tetragonal La₆ZnInC₂ (space group P4/mmm)
functional: GGA-PBEsol
energy of formation: -0.18 eV/atom

tetragonal ordered Sn₀.₅Ge₀.₅Pb₃ (space group P4̄2m)
functional: GGA-PBEsol
density of states within about 0.2 eV of the Fermi level: 0.247 states/eV per atom

tetragonal LiFe₂ZnAs₂ (space group P4mm), uniaxially strained by +2% along [001]
functional: GGA-PBE
volume: 14.5 Å³/atom

orthorhombic HfSi₃CGe₃ (space group Pmm2)
functional: PET-OMAD-S (machine-learned potential)
lowest optical phonon at the zone centre (negative if imaginary): 36.09 cm⁻¹

trigonal ordered ZnSe₀.₅Te₀.₅ (space group P3m1), biaxial ε∥ = -1.5%, (112̄0) plane
functional: r²SCAN
lowest optical phonon at the zone centre (negative if imaginary): 45.41 cm⁻¹

orthorhombic Ta₂O₅ (tantala) (space group Pmm2), biaxial ε∥ = +2.4%, (001) plane
functional: GGA-PBEsol
volume: 12.8 Å³/atom
expt.: unstrained Ta2O5 (Pmmm): volume 12.73 Å³/atom (diffraction)

hexagonal MnRh₃B₂C₂ (space group P6̄m2), uniaxially strained by -2.4% along [0001]
functional: DFT-LDA
mean transverse strain: 0.988 %

monoclinic Cu₂PbO₂ (space group C2/c), biaxial ε∥ = -0.75%, (010) plane
functional: HSE
computed smallest direct gap: 1.792 eV
expt.: unstrained Cu2PbO2 (C2/c): band gap 1.7 eV (powder, optical measurement)

orthorhombic GaB₅N₄P₂ (space group Amm2), pressure: 1.5 GPa
functional: PBE+D3(BJ)
lattice constant a: 6.317 Å
lattice constant b: 2.813 Å
lattice constant c: 15.09 Å
density: 2.994 g/cm³
mean distance to the nearest neighbour: 1.569 Å
shortest distance from P to its first shell of neighbours: 1.722 Å

rhombohedral LaPt₂Si (space group R3̄m), uniaxially strained by +1% along [112̄0]
functional: PET-MAD-S 1.6 (machine-learned potential)
volume: 20.1 Å³/atom

orthorhombic CrTaO₄ (chromium tantalate) (space group Cmcm)
functional: GGA-PBEsol
remark: doubtful
hole mass (harmonic mean over directions): 2.453 m_e

Mn9InGa2 (space group P-62m), +2% biaxial strain in the (0001) plane, other dimensions held
functional: SCAN
density of states within about 0.4 eV of the Fermi level: 0.862 states/eV per atom
spin polarisation near the Fermi level: 25.66 %
largest spin moment on one atom: 3.200 μB